According to DFT-PBE, K6ZnS4 (P63mc) (-1.5% uniaxial strain along [11-20]) has a theoretical electronic band gap of 2.0 eV.

At the DFT (r2SCAN) level, SrCu$_{2}$O$_{2}$ (I4$_{1}$/amd, No. 141) ((110) biaxial strain, ε$_{∥}$ = +2%, ε$_{⊥}$ = 0) shows a theoretical electronic band gap of 2.0 eV. As measured, unstrained SrCu2O2 (I41/amd) has a band gap of 3.3 eV.

At the DFT (LDA) level, a sheet of SnS shows a theoretical electronic band gap of 1.2 eV.

According to DFT-PBE, Ru2Cu5Al5 (R3) (-1% biaxial strain in the (0001) plane) has a theoretical electronic band gap of 0.0 eV.

According to DFT (LDA), Co2Ag3Cu11 (P3m1) (-0.8% uniaxial strain along [0001]) has a theoretical electronic band gap of 0.0 eV.

According to DFT-PBE, GaAlO3 (Cm) (-3% biaxial strain in the (010) plane) has a theoretical electronic band gap of 3.3 eV. As measured, GaAlO3 (alloy, R-3c) has a band gap of 6.45 eV (film, XPS energy-loss onset).

According to DFT-PBE, ordered Ba$_{0.5}$Sr$_{0.5}$TiO$_{3}$ (P4/mmm, No. 123) (uniaxial ε_[001] = +1.5%, ε$_{⊥}$ = 0) has a theoretical electronic band gap of 1.7 eV. When Ba0.5Sr0.5TiO3 (alloy, Pm-3m) is measured, the optical gap is 3.96 eV (film).

At the HSE06@PBE level, a sheet of GeS (-0.8% uniaxial strain in its plane, at right angles to a shortest lattice vector) shows a theoretical electronic band gap of 1.9 eV.

According to TPSS, Ti$_{2}$MoN$_{3}$ (P$\bar{3}$m1, No. 164) has a theoretical electronic band gap of 0.0 eV.

At the PW91 level, hexagonal GaP shows a theoretical electronic band gap of 1.4 eV. Measurements on GaP (wurtzite, P63mc) find a band gap of 2.13 eV (nanostructure, 4 K).

According to HSE06@PBE, alpha-quartz GeO$_{2}$ (P3$_{1}$21, No. 152) (biaxial ε$_{∥}$ = +1.2%, (0001) plane) has a theoretical electronic band gap of 5.2 eV. In the lab, unstrained GeO2 (hexagonal, quartz type, P3121) shows a band gap of 6.6 eV.

At the GW (G₀W₀@PBE) level, ordered Hf$_{0.25}$Ti$_{0.25}$Zr$_{0.5}$O$_{2}$ (I$\bar{4}$2m, No. 121) (biaxial ε$_{∥}$ = +1.5%, (001) plane) shows a theoretical electronic band gap of 5.3 eV.

According to GFN1-xTB (tight binding), PbSi3C2Ge2 (Cm) (-0.5% biaxial strain in the (001) plane) has a theoretical electronic band gap of 0.0 eV.

At the revPBE level, Al2YLuO6 (P4/mmm) shows a theoretical electronic band gap of 3.1 eV.

According to mBJ, Rb$_{2}$CaH$_{4}$ (I4/mmm, No. 139) has a theoretical electronic band gap of 5.3 eV.

According to DFT (r2SCAN), Ga$_{6}$NP$_{2}$As$_{3}$ (P3m1, No. 156) (cell parameters taken from Al$_{6}$NP$_{2}$As$_{3}$) has a theoretical electronic band gap of 0.0 eV.

According to DFT (r2SCAN), beta-Zn$_{2}$V$_{2}$O$_{7}$ (uniaxial [100] strain of -3.6%) has a theoretical electronic band gap of 2.2 eV.

According to PBE+SOC, In3P2Sb (I-4m2) has a theoretical electronic band gap of 0.0 eV.

At the PBE+D3(BJ) level, ordered AlSe$_{0.5}$S$_{0.5}$ (P$\bar{6}$m2, No. 187) (cell parameters taken from Ga$_{2}$SeS) shows a theoretical electronic band gap of 1.1 eV.

At the DFT (LDA) level, W2MoReSe8 (P3m1) (at 4 GPa) shows a theoretical electronic band gap of 0.0 eV.

At the DFT-PBE level, corundum-type Mn$_{2}$O$_{3}$ shows a theoretical electronic band gap of 0.0 eV. In experiments on Mn2O3 (ζ, perovskite, P-1), the band gap is 0.45 eV (direct).

At the HSE06@PBE level, YTaO$_{4}$ (P2$_{1}$, No. 4) shows a theoretical electronic band gap of 5.0 eV. When YTaO4 (phase not stated) is measured, the optical gap is 5.0 eV (luminescence excitation spectrum).

According to DFT-PBEsol, Ru2NiAl (Fm-3m) (at 2 GPa) has a theoretical electronic band gap of 0.0 eV.

At the PBE+D3(BJ) level, Sb4SSe2Te3 (Cm) (+2% biaxial strain in the (001) plane, other dimensions held) shows a theoretical electronic band gap of 0.2 eV.

According to PBE0@PBE, ZnSiO$_{3}$ (Ibam, No. 72) has a theoretical electronic band gap of 6.2 eV.

At the DFT-PBE level, an isolated sheet of ordered W$_{0.5}$Mo$_{0.5}$S$_{2}$ (in-plane ε$_{xx}$ = ε$_{yy}$ = -0.5%) shows a theoretical electronic band gap of 1.8 eV.

At the DFT-PBEsol level, SnGe2SeTe2 (P3m1) (+1.5% biaxial strain in the (0001) plane, other dimensions held) shows a theoretical electronic band gap of 0.4 eV.

According to DFT-PBEsol, Pb2ScTaS6 (C2/m) has a theoretical electronic band gap of 0.6 eV.

At the DFT-PBE level, GaBGeO (P3m1, No. 156) (10 GPa) shows a theoretical electronic band gap of 0.0 eV.

According to DFT-PBE, an isolated sheet of ZrSSe has a theoretical electronic band gap of 0.7 eV.

At the optB88-vdW level, LaCN2Cl (P21/m) (+4.5% biaxial strain in the (001) plane, other dimensions held) shows a theoretical electronic band gap of 3.0 eV.

At the DFT (LDA) level, Sn2Zn2Se3Te (P4/mmm) shows a theoretical electronic band gap of 0.0 eV.